Compound, Space group, System, Functional, Calculated band gap [eV], lab value
TlPbCl2Br, Pmma, at 3 GPa, HSE06@PBE, 2.30, -
rock-salt ScN, Fm-3m, -1.6% uniaxial strain along [110], DFT (LDA), 0.00, unstrained ScN (Fm-3m): band gap = 0.9 eV
Ge2Sc2O5, "P-3m1, No. 164", -, r²SCAN+rVV10, 1.08, -
In7PAs6, "R3, No. 146", -, r²SCAN+D3(BJ)-ATM, 0.28, -
WMoS2Se2, "P-6m2, No. 187", "(0001) biaxial strain, ε∥ = -3.6%, ε⊥ = 0", HSE06@PBE, 1.36, "WMoS2Se2 (alloy, P63/mmc): optical gap = 1.74 eV (nanostructure, UV-Vis absorbance)"
Sr2RuNbO6, C2/m, -1% uniaxial strain along [010], DFT-PBE, 0.00, -
LuAP (LuAlO3), "R3m, No. 160", -, DFT-r2SCAN, 4.22, -
HfAg5Sn2, Pmm2, +1% biaxial strain in the (100) plane, DFT-PBEsol, 0.00, -